rhombohedral BaBiO3 (R-3), Ge substituting for Bi (site 2 of 2), 1 in 6
functional: HSE06
calculated widest gap near the Fermi level: 0.835 eV
calculated gap between filled and empty levels: 0.000 eV

YSc2N3 (Cmcm), Si substituting for N (next to 2 Sc and 3 Y), 1 in 18
functional: r2SCAN+D3(BJ)
calculated widest gap near the Fermi level: 0.541 eV
calculated gap between filled and empty levels: 0.541 eV

wurtzite ZnO (P63mc), Ca substituting for Zn, 1 in 18
functional: PBEsol
calculated widest gap near the Fermi level: 0.857 eV
calculated gap between filled and empty levels: 0.857 eV
measured: undoped ZnO (P63mc): band gap = 3.2 eV (300 K)

trigonal Ba1 Ga4 O8 Sr1 (P-31m, #162), neutral Ga vacancy, cell size N_atoms = 42
functional: HSE06
calculated widest gap near the Fermi level: 2.650 eV
calculated gap between filled and empty levels: 0.381 eV
net spin moment of the cell: 3 μB
largest spin moment on one atom: 0.733 μB

B1 Se1, neutral B on the Se site in a sheet, cell size N_atoms = 36
functional: HSE06
calculated widest gap near the Fermi level: 2.414 eV
calculated gap between filled and empty levels: 0.000 eV

orthorhombic Ba3 O9 Sn1 Ti2 (Cmm2, #35)
functional: SOGGA
calculated widest gap near the Fermi level: 2.485 eV
calculated gap between filled and empty levels: 2.485 eV

rhombohedral Cl6 Cs1 In1 K2 (R3, #146), neutral K on the Cs site, cell size N_atoms = 40
functional: HSEsol
calculated widest gap near the Fermi level: 5.001 eV
calculated gap between filled and empty levels: 5.001 eV

orthorhombic Ag1 In1 O4 Pt1 (Imma, #74)
functional: rVV10
calculated widest gap near the Fermi level: 0.515 eV
calculated gap between filled and empty levels: 0.515 eV

rhombohedral Ag1 F6 Na1 Tl2 (R3, #146), In dopant on a Tl site (6-fold site), substitution level 1/6
functional: HSE06
calculated widest gap near the Fermi level: 3.845 eV
calculated gap between filled and empty levels: 3.845 eV

Pb2CdSeTe2 (P-3m1), Bi substituting for Te, 1 in 8
functional: optB88-vdW
calculated widest gap near the Fermi level: 0.201 eV
calculated gap between filled and empty levels: 0.000 eV

monoclinic Al5 As2 Sb4 Si1 (Cm, #8), two widely spaced dopants
functional: HSE06
calculated widest gap near the Fermi level: 0.303 eV
calculated gap between filled and empty levels: 0.000 eV

CaPS3 (P21/c), Ge substituting for P, 1 in 8
functional: HSE06
calculated widest gap near the Fermi level: 2.982 eV
calculated gap between filled and empty levels: 0.931 eV
net spin moment of the cell: 1 μB
largest spin moment on one atom: 0.108 μB

orthorhombic O4 Ti1 Zn2 (Imma, #74), Ga dopant on a Zn site (4-fold site), substitution level 1/8
functional: HSE06
calculated widest gap near the Fermi level: 2.030 eV
calculated gap between filled and empty levels: 0.000 eV
largest spin moment on one atom: 0.229 μB
measured: undoped O4 Ti1 Zn2 (cubic inverse spinel, Fd-3m): optical gap = 3.44 eV (direct Tauc plot, phase assigned within multiphase powder, diffuse reflectance Tauc plot)

triclinic H1 K1 Te1 (P1, #1)
functional: r2SCAN
remark: doubtful: the result may owe much to the strain of another method's geometry
calculated widest gap near the Fermi level: 0.430 eV
calculated gap between filled and empty levels: 0.430 eV

monoclinic ordered Sc0.5Al0.5N (Pm, #6), Ga dopant on an Al site (site 3 of 4), substitution level 1/8
functional: LDA
calculated widest gap near the Fermi level: 3.065 eV
calculated gap between filled and empty levels: 3.065 eV

CsNiF3 (R3m)
functional: DD-r2SCANH
calculated widest gap near the Fermi level: 9.346 eV
calculated gap between filled and empty levels: 9.346 eV
largest spin moment on one atom: 1.837 μB
measured: CsNiF3 (P63/mmc): ordered moment = 2.26 μB (for Ni, neutron diffraction)

La2SeF2Cl2 (R-3m)
functional: optB88-vdW
calculated widest gap near the Fermi level: 2.599 eV
calculated gap between filled and empty levels: 2.599 eV

chalcopyrite AgInSe2 (I-42d), Cr substituting for In, 1 in 8
functional: HSE06
remark: doubtful
calculated widest gap near the Fermi level: 0.413 eV
measured: undoped AgInSe2 (chalcopyrite, I-42d): band gap = 1.24 eV (300 K)

zinc blende ZnSe
functional: DD-RSH-CAM
calculated widest gap near the Fermi level: 2.960 eV
calculated gap between filled and empty levels: 2.960 eV
measured: band gap = 2.6 eV (cubic)

orthorhombic Hg1 Mg1 Se1 Te1 (Pmm2, #25)
functional: evGW@r2SCAN
calculated widest gap near the Fermi level: 1.253 eV
calculated gap between filled and empty levels: 1.253 eV

trigonal Ge1 Na1 P1 (P3m1, #156), neutral Ge vacancy, cell size N_atoms = 72
functional: BEEF-vdW
calculated widest gap near the Fermi level: 0.708 eV
calculated gap between filled and empty levels: 0.000 eV

tetragonal O4 Sn2 Ti1 (P42/mbc, #135), Lu dopant on a Ti site, substitution level 1/4
functional: PBEsol
calculated widest gap near the Fermi level: 1.020 eV
calculated gap between filled and empty levels: 0.000 eV
measured: O4 Sn2 Ti1 (P42/mbc): optical gap = 1.5 eV (roughly, the onset of the photovoltage, at an unstated temperature, by surface photovoltage spectroscopy, on a powder)

triclinic Bi1 I1 (P-1, #2), neutral Bi vacancy (site 4 of 4), cell size N_atoms = 32
functional: r2SCAN+D3(BJ)
calculated widest gap near the Fermi level: 0.666 eV
calculated gap between filled and empty levels: 0.000 eV
measured: Bi1 I1 (C2/m): band gap = 0.14 eV (ARPES on cleaved)

triclinic Cd10 S1 Se5 Te4 (P1, #1), I dopant on a Te site (site 1 of 4), substitution level 1/8
functional: HSE06
calculated widest gap near the Fermi level: 1.022 eV
calculated gap between filled and empty levels: 0.000 eV